Simulation summary

| compound | symmetry | system | theory | remark | result | measured |
|---|---|---|---|---|---|---|
| orthorhombic vanadia | Pmmn, orthorhombic | - | PBE0 | - | theoretical band-gap energy 4.17 eV | optical gap 2.08 eV (orthorhombic Pmmn, powder, 300 K, UV-vis diffuse reflectance) |
| LaPtSn3 | I4mm | - | N12 | - | formation enthalpy -0.74 eV per atom | - |
| KLi2AsS4 | I-42m | - | PBEsol | - | formation enthalpy -0.87 eV per atom | - |
| BaPdAlGa | R3m, rhombohedral | with the lattice vectors of BaPdZnGa | LDA | - | density of states N(E) averaged over approximately E_F ± 0.2 eV 0.730 states/eV per atom; average v_F 3.709 10⁵ m/s | - |
| indium(III) phosphate | I4_1/amd, tetragonal | - | HSE06 | - | conduction-band effective mass 0.37 m_e | - |
| TaVIr2O8 | Immm, orthorhombic | (001) in-plane biaxial strain of +0.5% | PET-OMat-S (machine-learned potential) | - | volume per atom 11.4 Å³ per atom | - |
| AcF2I | P-3m1, trigonal | uniaxial [1-100] strain of -2.4%, laterally clamped | HISS | - | theoretical minimum vertical band gap 5.693 eV | - |
| Ca2SrI6 | P-62m, hexagonal | - | vdW-DF2 | - | conduction-band effective mass 0.34 m_e | - |
| Ag2HgGeS2Te2 | C2, monoclinic | ε_[010] = -1.5%, uniaxial | MACE-MPA-0 (machine-learned potential) | - | volume per atom 28.2 Å³ per atom | - |
| Na2RaSiS4 | I-42m, tetragonal | - | r2SCAN | - | static dielectric constant ε_0 8.8 | - |
| monoclinic Cu2SiS3 | Cc | - | HSE06 | - | theoretical band-gap energy 2.52 eV | band gap 2.56 eV (powder) |
| CoMo3 | Immm, orthorhombic | ε_[001] = +1%, uniaxial | LDA+SOC | - | density of states N(E) averaged over approximately E_F ± 0.2 eV 1.247 states/eV per atom; maximum local spin moment 0.960 μ_B; maximum absolute local orbital moment 0.057 μ_B | - |
| RuCu3Al4 | Cmmm | - | MACE-MPA-0 (machine-learned potential) | - | lowest zone-center optical phonon frequency (negative if imaginary) 100.5 cm-1 | - |
| MgZn4Se2Te3 | R3m, rhombohedral | - | r2SCAN | - | conduction-band effective mass 0.17 m_e | - |
| PdAgO2 | Pmmm | +2% biaxial strain in the (001) plane, other dimensions held | HSE06 | - | theoretical band-gap energy 0.00 eV | - |
| Al3GaPNAs2 | Amm2, orthorhombic | - | PET-OMAD-S (machine-learned potential) | - | highest phonon frequency at q = 0 for the cell used in the calculation 591.7 cm-1; alloy formation enthalpy from the Amm2 parent compounds Al3GaN2As2 and Al3GaP2As2 81.17 meV per atom | - |
| magnesium telluride | R-3m, rhombohedral | ε_[11-20] = +1%, uniaxial | PET-OMat-S+D3(BJ) (machine-learned potential) | - | E_strain 0.281 meV per atom; σ_uniaxial (tensile > 0) 0.268 GPa | - |
| MgMnPt2 | Pmmm, orthorhombic | ε_[110] = +2.25%, uniaxial | PBEsol+DMFT | - | largest persistent d-electron local moment in the paramagnet 3.971 μ_B; max. d-shell μ_inst 4.061 μ_B | - |
| tetradymite-type Sb2SeTe2 | R-3m | at 4 GPa | PBEsol+D3(BJ)-ATM | - | theoretical band-gap energy 0.00 eV | Sb2SeTe2 (R-3m) at ambient pressure: band gap 0.34 eV (296 K, optical transmission) |
| Ga5PSb4 | R3m | - | r2SCAN | - | lowest zone-center optical phonon frequency (negative if imaginary) 36.53 cm-1 | - |
| InGa3P2Sb2 | P-4m2, tetragonal | - | r²SCANh+SOC | - | theoretical minimum vertical band gap 0.696 eV | - |
| Y2VAsO8 | I-4m2, tetragonal | - | SevenNet-l3i5 (machine-learned potential) | - | Hill-averaged shear modulus G_H 47.94 GPa; Hill-averaged Young's modulus 127.3 GPa; elastic constant C11 213.5 GPa; elastic constant C12 44.61 GPa; elastic constant C13 84.19 GPa; elastic constant C33 280.2 GPa | - |
| VPd | P4/mmm, tetragonal | - | PBEsol | without LO-TO splitting | highest optical phonon frequency at Γ 239 cm-1 | - |
| BaCaSn | P-1, triclinic | - | HSE06 | - | density of states N(E) averaged over approximately E_F ± 0.4 eV 0.655 states/eV per atom; highest phonon frequency at q = 0 for the cell used in the calculation 156.0 cm-1 | - |